According to LAK, mitrofanovite Pt3Te4 (#166) ((0001) in-plane biaxial strain of +1.6%, no out-of-plane cell relaxation) has a computed VBM–CBM gap of 0.0 eV. Experimentally, unstrained Pt3Te4 (trigonal layered mitrofanovite, R-3m) has a band gap of 0 eV (metallic, no gap).
According to PET-OMat-S (machine-learned potential), TlNaNiF4 (#107) has a cell volume per atom of 16 A^3/atom.
According to SevenNet-0 (machine-learned potential), SnSO5 (#62) (remark: without LO-TO splitting) has a top zone-centre optical mode of 1167 cm^-1.
According to r2SCAN+rVV10+SOC, PbZn4Te5 (#160) has a computed VBM–CBM gap of 0.4 eV.
According to PBE0@PBE, SnGeO2 (#129) (uniaxial strain ε = +1% along [110]) has a computed VBM–CBM gap of 2.2 eV.
According to SCAN, SnS2 (#227) has an enthalpy of formation of -0.5 eV per atom. Measurements on SnS2 (berndtite, P-3m1) find a formation enthalpy of -149.8 kJ/mol (298 K).
At the PBE+D2 level, CoCuAl (#6) (remark: doubtful: it includes the strain energy of another functional's geometry) shows an enthalpy of formation of -0.1 eV per atom.
At the LAK level, NbAl5 (#182) (remark: doubtful) shows an electronic density of states near the Fermi level (within about 0.4 eV) of 0.460 states/eV per atom.